At the r²SCAN level, Fe3Sn(111) (#221) (8.6 Å film) shows a surface energy of 1.34 J/m2.
According to B3PW91, Mg2CdZnO4 (Cmmm) has a calculated band gap of 2.85 eV.
At the LDA+U level, a V_Y× center in Y6UO12 (#148) (38-atom cell) shows a net spin moment of the cell of 3 μB and a largest spin moment on one atom of 0.498 μB.
At the HSE level, an O_i× center in BaZn2Si2 (#139) (25-atom cell, from the pure elements) (remark: doubtful: it includes the strain energy of another functional's geometry) shows a defect formation energy of -2.09 eV.
At the HISS level, magnesium hexafluorotitanate (#148) shows a calculated widest gap near the Fermi level of 8.041 eV and a calculated gap between filled and empty levels of 8.041 eV.
According to HSE, a C_i× center in Hf5Ge3N (#193) (36-atom cell) has a density of states within about 0.4 eV of the Fermi level of 0.291 states/eV per atom.
According to MVS, HfTi3Mo4N4 (#107) has a calculated band gap of 0.00 eV.
At the HSE level, Fe substituting for Cr in CrGaAl2 (I4/mmm) (1 in 8) shows a density of states within about 0.4 eV of the Fermi level of 0.231 states/eV per atom, a spin polarisation near the Fermi level of -4.66 %, a net spin moment of the cell of 0.201 μB and a largest spin moment on one atom of 3.461 μB.
At the GGA-PBEsol level, Y2Pt2In3 (C2/m) shows a density of states within about 0.4 eV of the Fermi level of 0.602 states/eV per atom.
According to DFT-LDA, an Ag_Pt center in RuPt2Al4 (#166) (1 in 8) (remark: doubtful: it includes the strain energy of another functional's geometry) has a substitution energy of 2.09 eV.
According to GGA-PBEsol, Ag4Zn5(100) (#139) (4.1 Å film) has a work function of 4.06 eV.
At the r²SCAN level, CaIn6Ga (#123) shows a density of states within about 0.4 eV of the Fermi level of 0.417 states/eV per atom.
According to GGA-PBEsol, a N_i× center in Sr2MgZn4Si3 (#115) (30-atom cell) has a density of states within about 0.4 eV of the Fermi level of 0.268 states/eV per atom.
According to HSE, double perovskite Ca2FeOsO6 (remark: doubtful: the run may have ended in a false, metastable or unconverged electronic or spin state) has a net moment of 0.80 μB/atom.
At the r²SCAN level, a Zn_Cu center (site 3 of 6) in AgCu2 (#8) (1 in 24) shows a lattice constant a of 3.928 Å, a lattice constant b of 3.939 Å, a lattice constant c of 15.80 Å, a mean distance from the doped site to its 13 nearest neighbours of 2.701 Å and a change in volume per atom of 0.455 %.
In the lab, AgGaO2 (R-3m) shows an optical gap of 2.38 eV (optical onset). According to r²SCANh, delafossite silver gallium oxide (#166) has a calculated widest gap near the Fermi level of 1.839 eV and a calculated gap between filled and empty levels of 1.839 eV.
At the HSE level, Ni2CuSn4 (#166) shows a density of states within about 0.2 eV of the Fermi level of 0.265 states/eV per atom.
At the DFT-LDA level, La2Ir6Zn (#164) shows a density of states within about 0.4 eV of the Fermi level of 0.911 states/eV per atom.
At the r²SCAN level, a W_Au center in beta-Ti3Au (6.25% W) shows a lattice constant a of 5.086 Å, a mean distance from the doped site to its 12 nearest neighbours of 2.814 Å and a change in volume per atom of 0.096 %.
According to r²SCAN, Pb2CdO2I2 (#12) (remark: doubtful) has a mean electron mass of 0.45 m_e.
At the HSE level, TiV3(001) (#63) (10.5 Å film) shows a density of states within about 0.2 eV of the Fermi level of 0.939 states/eV per atom.
At the GGA-PBEsol level, B5P2AsSb2(100) (#5) (3.8 Å film) (remark: doubtful) shows a work function of 4.64 eV.
At the GGA-PBEsol level, a V_Si× center (5-fold site) in Ca2ScPt4Si3 (#21) (30-atom cell, from the pure elements) shows a defect formation energy of 2.33 eV.
At the PET-OMat-S (machine-learned potential) level, Ba2SrAg (#62) shows a volume of 47.9 Å³/atom.